First-principles data

K2NaGaP2 (Ibam), -3% uniaxial strain along [010] by PBE+D4 -> cell volume per atom 25.0 Å³/atom; vs lab value: unstrained K2NaGaP2 (Ibam): volume = 25.56 Å³/atom (diffraction)
Sn3SSe2 (Cmmm) by PBEsol -> cell volume per atom 25.6 Å³/atom
Ni3Cd3Se4 (Pm), on the lattice of Ni3Cd3Te4 by r2SCAN -> calculated Eg 0.00 eV
ordered Si0.5Sn0.5 (Pmma) by PBE -> unit-cell edge length a 4.213 Å, unit cell dimension b 4.297 Å, c-axis length 6.123 Å, volumetric mass density 4.398 g/cc, average nearest-neighbor distance ⟨dNN⟩ 2.542 Å, minimum distance from Sn to its nearest neighbors 2.625 Å
ZnGePAs (R3m) by PET-OMat-S (machine-learned potential) -> C44 29.80 GPa, Poisson's ratio from the Hill-averaged bulk and shear moduli 0.328, longitudinal wave velocity of the polycrystalline aggregate 4.454 km s⁻¹, S-wave velocity of the polycrystalline material 2.253 km s⁻¹, Debye temperature (elastic) 267.2 K
LiLaMo2O8 (I-4), at 2 GPa by HSE06@PBE -> calculated min. direct gap 5.285 eV
La3Ti2N3O4 (I-4m2), -1.5% uniaxial strain along [001] by r2SCAN -> calculated min. direct gap 1.284 eV
HfPb5C3Ge3 (P3m1), at 8 GPa by PBEsol -> unit-cell edge length a 3.421 Å, c-axis length 23.80 Å, volumetric mass density 10.11 g/cc, average nearest-neighbor distance ⟨dNN⟩ 2.401 Å, minimum distance from Pb to its nearest neighbors 2.171 Å, largest Pb–ligand distance in the first coordination shell 2.923 Å